Calculated properties

orthorhombic BaSrPtZn (#38) / r²SCAN / V/N: 30.6 Å^3/atom
tetragonal Mn3Ni7Ge2 (#139) / r²SCAN / V/N: 11.8 Å^3/atom
cubic antiperovskite Na3OI / r²SCAN / V/N: 20.4 Å^3/atom
orthorhombic MgSiAsP (#24) / r²SCAN / V/N: 22.1 Å^3/atom
orthorhombic CaMn2O4 (#60) / r²SCAN+U / V/N: 12.3 Å^3/atom; vs experimental value: CaMn2O4 (Pbcm): volume = 10.84 Å³/atom (280 K, diffraction)
LaBiO4 (C2/c) / HSE / V/N: 14.7 Å^3/atom
orthorhombic BeHCl (#36) / r²SCAN+rVV10 / V/N: 14.2 Å^3/atom
tetragonal Ag2ZnSiTe4 (#82) / HSE06+D3 / V/N: 28.4 Å^3/atom
tetragonal Sr2Ca2Sb2O (#139) / r²SCAN+rVV10 / V/N: 27.4 Å^3/atom
1T-RhTe2 / vdW-DF3-opt2 / V/N: 24.0 Å^3/atom; vs experimental value: RhTe2 (Pa-3): volume = 22.27 Å³/atom (diffraction)
trigonal RbInMo2O8 (#164) / r²SCAN / V/N: 18.8 Å^3/atom; vs experimental value: volume = 18.62 Å³/atom (diffraction)
monoclinic SrLaMgRuO6 (#4) / r²SCAN / V/N: 12.3 Å^3/atom
rhombohedral Sc3GaO6 (#148) / r²SCAN / V/N: 11.4 Å^3/atom
olivine-type CaCoGeO4 / r²SCAN+U / V/N: 12.9 Å^3/atom
tetragonal ZnIn2SnSb4 (#121) / r²SCAN+rVV10 / V/N: 32.9 Å^3/atom
orthorhombic Mn2OF3 (#74) / r²SCAN+U / V/N: 11.9 Å^3/atom
monoclinic InAsTe3 (#11) / rev-vdW-DF2 / V/N: 30.0 Å^3/atom
tetragonal U2Co2In (#127) / r²SCAN / V/N: 18.7 Å^3/atom
tetragonal In11S16 (#115) / r²SCAN / V/N: 24.0 Å^3/atom
ZnMnSn2O6 (R3) / r²SCAN+U / V/N: 11.8 Å^3/atom
orthorhombic La2Cu2Al (#71) / r²SCAN / V/N: 22.5 Å^3/atom
orthorhombic LiNiSbO4 (#74) / r²SCAN+U / V/N: 11.2 Å^3/atom
Sc3GaS (Pnma) / r²SCAN / V/N: 19.9 Å^3/atom
Mg8In (I4/mmm) / r²SCAN / V/N: 22.5 Å^3/atom